Computed values

Be2NiZnAl2 (Pm) | GGA-PBE | average distance from the Ni site to its 11 nearest neighbors: 2.428 Å
CdRuPBi (R3m) | r²SCAN | DOS within ~0.2 eV of EF: 0.515 states/eV per atom | average Fermi velocity: 5.461 10⁵ m/s
cubic perovskite barium ruthenate | revTPSS | DOS within ~0.2 eV of EF: 0.393 states/eV per atom | spin polarisation near the Fermi level: -17.17 % | largest single-site spin moment (m_max): 1.282 Bohr magnetons
LiNbO3 (C2/m) | LDA | calculated band gap: 3.5 eV; vs experiment: LiNbO3 (trigonal, R3c): band gap 4.2 eV (single crystal)
zinc indium telluride (ZnIn2Te4) (I-4), at p = 3 GPa | GGA-PBEsol (remark: doubtful) | electron effective mass: 0.32 mₑ
Mg2CuGeO4 (Cm) | r2SCAN+rVV10 | DOS within ~0.2 eV of EF: 0.314 states/eV per atom
Hf2ZrTi2N5 (Cm) | GGA-PBE | lattice constant a: 9.945 Å | length of lattice vector b: 4.456 Å | lattice parameter c: 7.039 Å | volumetric mass density: 9.232 g/cc | mean nearest-neighbour (NN) spacing: 2.189 Å | cell angle beta (conventional cell): 134.9 deg
Cd5S2Se2Te (I-4m2), -3% uniaxial strain along [001] | PET-OMat-S (machine-learned potential) | frequency of the lowest Γ-point optical mode (negative values denote imaginary frequencies): 31.65 cm^-1
Hf2ZrCr2N5 (R3m) | TPSS | magnetic moment per atom: 0.5 μ_B/atom
Cs2CdPbBr6 (Fm-3m) | LAK | electron effective mass: 0.29 mₑ
SiSSe (P3m1) | PBE+D3(BJ) | elastic stiffness c13: 9.04 GPa | elastic stiffness c33: 37.79 GPa | elastic stiffness c44: 12.25 GPa | ν_VRH: 0.213
gallium selenide (GaSe) (F-43m) | LDA | mean atomic volume: 28 Å³ per atom; vs experiment: GaSe (P63/mmc): volume 24.13 Å³/atom (diffraction)
W6RhPt (P4/mmm) | r²SCAN | ΔEf: 0.1 eV per atom
ScV (R-3m) | MACE-MPA-0 (machine-learned potential) | ΔEf: 0.4 eV per atom
IrPt3Si4 (Pm), uniaxial [001] strain of -3% | GGA-PBEsol | mean atomic volume: 14 Å³ per atom
Hf3ZrO8 (Pmm2) | SevenNet-l3i5 (machine-learned potential) | ΔEf: -3.5 eV per atom